Simulation summary

- A15 trichromium silicide: PBEsol+DMFT highest long-lived on-site d-electron moment in the paramagnetic (PM) phase 0.124 Bohr magnetons, highest instantaneous on-site magnetic moment of the d electrons 1.921 Bohr magnetons, quasiparticle mass enhancement 1.238
- Mg2Si2P3As (space group C2): r2SCAN average volume per atom 21.4 Å³ per atom
- tetragonal Ga2HfMg (space group P4/mmm): LAK average volume per atom 18.0 Å³ per atom
- monoclinic F6In2Ti (space group C2/m): PBEsol lowest Γ-point phonon frequency excluding acoustic modes (imaginary reported as negative) 32.30 1/cm, one-third of the trace of the high-frequency dielectric tensor 4.010, orientationally averaged refractive index in the long-wavelength limit 2.002
- orthorhombic InLa6Tl3 (space group Pmm2): r2SCAN electronic density of states near the Fermi level (within about 0.4 eV) 0.934 states/eV per atom, frequency of the highest optical mode at Γ in the computed cell 127.5 1/cm, enthalpy of mixing ΔH_mix from the Immm end members La3In2 and La3Tl2 1.587 meV/atom
- LiBaScSb2 (space group I-4m2): r2SCAN electron effective mass 0.38 m_e
- tetragonal SeTiY (space group P4/nmm): PBEsol formation enthalpy -1.04 eV per atom
- YPdP (space group P63/mmc): r2SCAN compression modulus 123 GPa
- monoclinic Mg2Nb2Se7 (space group C2/m): SevenNet-0 (machine-learned potential) lowest Γ-point phonon frequency excluding acoustic modes (imaginary reported as negative) 26.23 1/cm
- tetragonal Cu3Ni (space group P4/mmm): AM05 theoretical band gap E_g 0.00 eV; vs expt.: Cu0.75Ni0.25 (alloy, Fm-3m): band gap 0 eV (metallic, no gap)
- YZrBi (space group P4/nmm): r2SCAN average volume per atom 26.7 Å³ per atom
- hexagonal GeRuTi (space group P-6m2): r2SCAN electronic density of states near the Fermi level (within about 0.2 eV) 0.788 states/eV per atom, avg. Fermi velocity v_F 3.681 10⁵ m/s, direction-averaged Drude plasma frequency 4.851 eV, in-plane Drude plasma frequency 5.001 eV, Drude plasma energy ħω_p along the c axis 4.538 eV, (ρλ)_avg over directions 9.455 10⁻¹⁶ Ω m²
- CdAlSbSe (space group R3m), -3% biaxial strain in the (0001) plane: r2SCAN (remark: without LO-TO splitting) highest Γ-point phonon frequency 352 1/cm
- Na2Be2PAs (space group P-6m2): N12 Hill-averaged shear modulus G_H 40.33 GPa, Young's modulus (Voigt–Reuss–Hill average) 96.33 GPa, second-order elastic constant C11 177.4 GPa, second-order elastic constant C12 39.04 GPa, second-order elastic constant C13 10.94 GPa
- trigonal AlGaN3Sc (space group P3m1), under biaxial strain of +1.5% in the (0001) plane: r2SCAN out-of-plane strain ε_⊥ for the (0001) orientation -0.511 %
- trigonal InSiTe3 (space group P-31m), -2.4% [1-100] uniaxial strain: HSE06+D3 theoretical smallest direct gap 1.259 eV, strain energy per atom 4.233 meV/atom, uniaxial stress σ (positive in tension) -1.853 GPa
- tetragonal HfMoZnZr (space group P4mm): PBEsol compression modulus 132 GPa
- cubic PdTi3 (space group Pm-3n): OFR2 electronic density of states near the Fermi level (within about 0.2 eV) 1.335 states/eV per atom
- monoclinic BiNbO4 (bismuth orthoniobate) (space group P2/c), lattice parameters set to InNbO4 values: HSE12s+SOC (remark: without LO-TO splitting) highest Γ-point phonon frequency 847 1/cm; vs expt.: unstrained BiNbO4 (Pnna): highest zone-centre phonon 894 cm⁻¹ (powder, Raman scattering at room temperature)
- BaBiAsO6 (space group P312): PBEsol compression modulus 91 GPa
- rhombohedral As3MgO6Rb (space group R3): MACE-MPA-0 (machine-learned potential) second-order elastic constant C11 12.17 GPa, second-order elastic constant C12 4.27 GPa, second-order elastic constant C13 4.71 GPa, second-order elastic constant C33 55.88 GPa, second-order elastic constant C44 1.56 GPa
- orthorhombic ordered In0.2Ga0.2Al0.6P (space group Imm2), under biaxial strain of -0.5% in the (001) plane: r2SCAN strain energy per atom 0.442 meV/atom, average in-plane normal stress (+ tensile, − compressive) -0.664 GPa
- trigonal AsGa6NP4 (space group P3m1): PBEsol Hill-averaged shear modulus G_H 46.72 GPa, Young's modulus (Voigt–Reuss–Hill average) 118.9 GPa, second-order elastic constant C11 149.2 GPa, second-order elastic constant C12 61.33 GPa, second-order elastic constant C13 45.31 GPa, second-order elastic constant C33 183.7 GPa
- trigonal AsClSe (space group P3m1), under biaxial strain of +3% in the (0001) plane: HSE06+D3 theoretical smallest direct gap 1.727 eV, strain energy per atom 13.74 meV/atom, average in-plane normal stress (+ tensile, − compressive) 2.950 GPa